DFT results

PBE run on Hf-Ta compound HfTa in I41/amd, no. 141 finished: formation energy = 0.16 eV per atom
PBE run on Zn3SSeTe in P3m1, no. 156, +3% equibiaxial strain in (11-20) finished: energy relative to the unstrained cell = 12.82 meV/atom, mean in-plane stress, positive in tension = 2.885 GPa
PBE run on ordered Mg0.5Cd0.5Br2, two-dimensional structure finished: calculated band gap = 3.71 eV
PET-OMat-S (machine-learned potential) run on tantalum molybdenum nitride TaMo3N2 in C2/m, no. 12 finished: lowest optical phonon at the zone centre (negative if imaginary) = 79.81 cm⁻¹
PET-OMat-S+D3(BJ) (machine-learned potential) run on SrMgSe2 in R-3m, +1.5% biaxial strain in the (0001) plane, other dimensions held (remark: without LO-TO splitting) finished: highest zone-center phonon frequency = 250 cm⁻¹
PBE run on germanium (Ge) finished: Vickers hardness (empirical estimate) = 6.603 GPa, longitudinal speed of sound in a polycrystal = 4.849 km/s, transverse speed of sound in a polycrystal = 2.950 km/s, elastic Debye temperature = 336.4 K [measured: microindentation hardness = 7.644 GPa, longitudinal speed of sound = 5.32 km/s, transverse speed of sound = 3.18 km/s (298 K, quasi-isotropic), Debye temperature = 370 K (diamond, 0 K)]
Tersoff (force field) run on gallium(III) arsenide (GaAs) finished: shear modulus (Hill average) = 38.61 GPa, Young's modulus (Hill average) = 98.58 GPa, elastic constant C11 = 123.9 GPa, elastic constant C12 = 48.31 GPa, elastic constant C44 = 39.18 GPa [measured: shear modulus = 48.8 GPa (zincblende, isotropic polycrystal average), Young's modulus = 117 GPa, C11 = 118.77 GPa (zincblende, single crystal, 298 K, adiabatic), C12 = 53.8 GPa (cubic, single crystal), C44 = 59.44 GPa (zincblende, single crystal, 298 K, adiabatic)]
PBE run on beta-iron monoboride in Pnma, no. 62, +1.2% equibiaxial strain in (100) finished: net magnetic moment = 0.57 μB per atom [measured: unstrained FeB (FeB type, Pnma): saturation moment per atom = 0.56 μB (bulk magnetic measurements)]
PBEsol run on ordered Mg0.5Hg0.5S in P-4m2, no. 115, -2.4% equibiaxial strain in (001) finished: energy relative to the unstrained cell = 4.236 meV/atom, mean in-plane stress, positive in tension = -1.186 GPa
optB88-vdW run on NbTi3C2Si2 in Pmm2, no. 25, -0.5% equibiaxial strain in (010) finished: volume = 13.9 Å³ per atom
PBE run on cadmium pyroborate (Cd2B2O5) in P-1, no. 2, +1.5% equibiaxial strain in (010) (remark: doubtful) finished: hole mass (harmonic mean over directions) = 3.613 m_e
MACE-MPA-0 (machine-learned potential) run on NbS2, sheet finished: formation energy = -1.03 eV per atom
PET-OMat-S (machine-learned potential) run on ZrGa2-type TiAl2, +2.4% strain along [100], no Poisson relaxation finished: energy relative to the unstrained cell = 5.086 meV/atom, uniaxial stress, positive in tension = 4.125 GPa
HSE06@PBE run on Na2PtC2 in P-3m1 finished: calculated smallest direct gap = 1.067 eV
HSE06+D3(BJ) run on ordered Sc0.5Al0.5N in R-3m, no. 166 finished: calculated smallest direct gap = 2.732 eV
r²SCAN run on Ge3Si in P-6m2 finished: lattice constant a = 3.950 Å, lattice constant c = 13.05 Å, density = 4.634 g/cm³, mean distance to the nearest neighbour = 2.412 Å, shortest distance from Si to its first shell of neighbours = 2.367 Å, longest distance from Si to its first shell of neighbours = 2.416 Å
PBEsol run on cubic perovskite AgMgF3 in Pm-3m, no. 221 finished: calculated band gap = 1.89 eV
GLLB-SC run on strontium diiodide (SrI2) in Fm-3m, no. 225, +1.5% equibiaxial strain in (001) (remark: doubtful) finished: mean electron effective mass = 0.52 electron masses
LDA run on ordered Hf0.5Zr0.5N in P4/mmm, no. 123, +1.6% equibiaxial strain in (001) finished: density of states within about 0.2 eV of the Fermi level = 0.317 states/eV per atom, mean Fermi velocity = 9.949 10⁵ m/s
PBEsol run on NaCl-type tin(II) selenide finished: volume = 26.2 Å³ per atom [measured: volume = 27.27 Å³/atom (diffraction)]
SevenNet-l3i5 (machine-learned potential) run on SnGeSiN4 in Pm, no. 6 finished: lowest optical phonon at the zone centre (negative if imaginary) = 75.60 cm⁻¹
PET-OMat-S+D3(BJ) (machine-learned potential) run on indium monoiodide (InI) in Cmcm, no. 63, under uniaxial strain of +0.8% in the [010] direction finished: volume = 36.0 Å³ per atom [measured: unstrained InI (Cmcm): volume = 37.35 Å³/atom (diffraction)]
LDA run on ordered W0.25Mo0.75S2 in Pmm2, no. 25 (remark: doubtful: it includes the strain energy of another functional's geometry) finished: formation energy = -1.07 eV per atom
TASK run on LuOI in P4/nmm, +2% biaxial strain in the (001) plane finished: calculated smallest direct gap = 5.264 eV